Simulation summary

r2SCAN+rVV10 gives polar Pca2₁ Hf0.5Zr0.5O2 containing Ca on 3.12% of cation sites together with compensating O-site vacancies on 1.56% of O sites ((111) film, -3% biaxial strain, one Zr16Hf15CaO63 SQS) (remark: not checked against measurements) a lattice parameter a of 5.185 Å, a lattice parameter b of 4.999 Å and a c lattice parameter of 5.040 Å.
r2SCAN+rVV10 predicts that HfO2, polar orthorhombic Pca21 structure, O sublattice 1.56% vacant with no charge compensation (film orientation: (001), biaxial strain: -2%, cell: Hf32O63) (remark: not checked against measurements) has a lattice parameter a of 5.125 Å, a lattice parameter b of 4.916 Å and a c lattice parameter of 5.103 Å.
DFT-LDA gives CaTiO3 (perovskite, 8 f.u.) with N-for-O substitution (×2) and O vacancy (×1) (most stable configuration found, fully relaxed, P1 symmetry, pseudocubic a ≤ b ≤ c) (remark: not checked against measurements) a lattice parameter a of 3.772 Å, a b of 3.775 Å, a unit cell parameter c of 3.786 Å, a formula unit volume V_fu of 53.91 Å^3, an average bond angle at anions shared by neighboring octahedra of 153.5 ° and a largest cell-angle deviation Δθ_max from 90° of 0.9 °.
DFT-LDA gives polar Pca2₁ ZrO2 containing Zn on 3.12% of cation sites together with compensating O-site vacancies on 1.56% of O sites ((001) film, -2% biaxial strain, one Zr31ZnO63 SQS) (remark: not checked against measurements) a lattice parameter a of 5.101 Å, a lattice parameter b of 4.913 Å and a c lattice parameter of 5.116 Å.
r2SCAN+rVV10 predicts that Al0.75Sc0.25N constrained to the flat-layered hexagonal structure and containing 18.8% Mg on a cation basis plus compensating V_N on 6.25% of the N sublattice (unstressed, disorder represented by a single Al27Sc12Mg9N45 quasirandom cell) (remark: not checked against measurements) has a lattice parameter a of 3.451 Å and a c lattice parameter of 4.292 Å.
r2SCAN+rVV10 predicts that ZrO2:Ce (Pca2₁, Ce on 6.25% of cation sites) ((111) film, -3% biaxial strain, one Zr30Ce2O64 SQS) (remark: not checked against measurements) has a lattice parameter a of 5.213 Å, a lattice parameter b of 5.043 Å and a c lattice parameter of 5.074 Å.
r2SCAN+rVV10 gives Ca-doped wurtzite ZnO with Ca on 8.33% of cation sites ((0001) film, 0% biaxial strain, one Zn44Ca4O48 SQS) (remark: not checked against measurements) a lattice parameter a of 3.271 Å and a c lattice parameter of 5.208 Å.
In the lab, Ni2BaP2 (I4/mmm) shows a = 3.947, c = 11.82 Å. r2SCAN meta-GGA predicts that Ni2BaP2 (I4/mmm) has a lattice parameter a of 3.905 Å and a unit-cell parameter c of 12.038 Å.
r2SCAN+rVV10 gives zinc blende Al0.75Sc0.25N with compensating vacancies on 4.17% of the cation sites and compensating vacancies on 4.17% of the N sites (stress-free, one quasi-random Al34Sc12N46 cell) a lattice parameter a of 4.472 Å.
RPBE predicts that TaH2 (Fm-3m) has a lattice parameter a of 4.558 Å.
Experiment gives Ni3Sn (Pm-3m) a = 3.734 Å (single crystal, single-crystal X-ray diffraction). GGA-PBEsol gives L12 Ni3Sn (Pm-3m) a lattice parameter a of 3.677 Å.
DFT-LDA predicts that rutile TiO2 with 2 Ti replaced by Al and 1 oxygen vacancy in a supercell of 16 formula units (space group Cm, single quasi-random configuration, relaxed stress-free cell, referred to ideal rutile axes with a ≤ b) (remark: not checked against measurements) has a lattice parameter a of 4.528 Å, a b of 4.528 Å, a unit cell parameter c of 2.920 Å, a formula unit volume V_fu of 29.92 Å^3 and a largest cell-angle deviation Δθ_max from 90° of 0.9 °.
DFT-LDA predicts that (Zn, Zr)-codoped w-AlN with Zn on 16.7% and Zr on 16.7% of cation sites ((0001) film, 0% biaxial strain, one Al32Zn8Zr8N48 SQS) (remark: not checked against measurements) has a lattice parameter a of 3.200 Å and a c lattice parameter of 5.010 Å.
DFT-LDA predicts that KTaO3 perovskite (epitaxial (001) film, -3% in-plane biaxial strain, I4cm symmetry, axes a_pc ≤ b_pc) (remark: not checked against measurements; functionals give different space groups) has a lattice parameter a of 3.839 Å, a b of 3.839 Å, a unit cell parameter c of 4.059 Å, a formula unit volume V_fu of 59.81 Å^3 and an average bond angle at anions shared by neighboring octahedra of 170.9 °.
When La2Zn5Pb (Cmcm) is measured, a = 4.555, b = 16.837, c = 9.172 Å (200 K, diffraction, on the paper's own axes). r2SCAN meta-GGA gives La2Zn5Pb (Cmcm) (axes a < c < b) a lattice parameter a of 4.543 Å, a b of 16.864 Å and a unit-cell parameter c of 9.166 Å.
HSE06 hybrid DFT gives polar Pca2₁ ZrO2 containing Sr on 3.12% of cation sites together with compensating O-site vacancies on 1.56% of O sites (unstressed, disorder represented by a single Zr31SrO63 quasirandom cell) (remark: not checked against measurements) a lattice parameter a of 5.279 Å, a lattice parameter b of 5.064 Å and a c lattice parameter of 5.107 Å.